| crystal | space group | case | theory | volume per atom [Å^3/atom] | measured |
|---|---|---|---|---|---|
| BeBa2As2 | Pnnm | - | r²SCAN+rVV10 | 32.5 | - |
| NaClO4 | P3121 | - | PBE | 14.7 | NaClO4 (Cmcm): volume 13.58 Å³/atom (diffraction) |
| Bi3PtRhSb | C2/m | no spin | r2SCAN | 26.0 | - |
| Mg2CaP2 | P-3m1 | - | r2SCAN | 21.6 | - |
| Ce3GeSi5 | P-62m | - | PBE | 20.2 | - |
| Ni2O3 | R-3c | - | r2SCAN | 9.2 | - |
| PtUAs | P6_3/mmc | - | r2SCAN | 21.2 | - |
| Na2H5B | Pc | - | r2SCAN | 12.0 | - |
| PtNi4O6 | P2/m | - | r²SCAN+rVV10 | 10.0 | - |
| Co2F7 | Cm | - | r²SCAN+U | 14.3 | - |
| K2Ag2F9 | C2/m | - | r²SCAN+rVV10 | 15.1 | - |
| Ra2SiS4 | Pnma | - | r²SCANh | 29.0 | - |
| MoVTiScC4 | P3m1 | - | r2SCAN | 10.3 | - |
| KFePdF6 | Pmma | - | r²SCAN+U | 15.1 | - |
| AgAsSe2 | P2_1/c | - | r2SCAN | 23.8 | AgAsSe2 (R-3m): volume 22.54 Å³/atom (diffraction) |
| NaLiCrO4 | I-4 | - | PBE | 15.0 | - |
| Li2CuP | P63/mmc | - | HSEsol | 13.2 | volume 13.67 Å³/atom (150 K, diffraction) |
| Mn2OSe | I-42d | - | r²SCAN+rVV10 | 17.2 | - |
| MnCoLiO4 | Imma | - | PBE+U | 9.6 | - |
| IrCa2N2 | I4/mmm | - | r2SCAN | 16.1 | - |
| Pa2Mo2O11 | Pmm2 | - | r2SCAN | 23.8 | - |
| Os2ZrB | Pm-3m | - | r2SCAN | 13.9 | - |
| W2BaO7 | R-3m | - | HSE06 | 30.6 | - |
| NaCa2SbH2 | Cmcm | - | r2SCAN | 21.4 | - |
| In2Se2S | Cm | - | r²SCAN+rVV10 | 25.3 | - |
| FeMnKF6 | Pmmm | - | r²SCAN+rVV10 | 14.4 | - |
| PdCdF4 | P2_1/c | - | r2SCAN | 13.2 | - |
| Co2Cs2O5 | C2/m | - | r²SCAN+U | 19.3 | - |
| TaSCl3 | P-421m | - | r²SCAN+rVV10 | 25.6 | - |
| Mn4La3O12 | I4/mmm | - | r2SCAN | 11.6 | - |
| AlBO3 (aluminum orthoborate) | P2_1/c | - | r²SCAN0 | 7.6 | AlBO3 (R-3c): volume 7.91 Å³/atom (diffraction) |
| YbVO4 | F-43m | - | LDA | 27.2 | YbVO4 (I41/amd): volume 12.87 Å³/atom (diffraction) |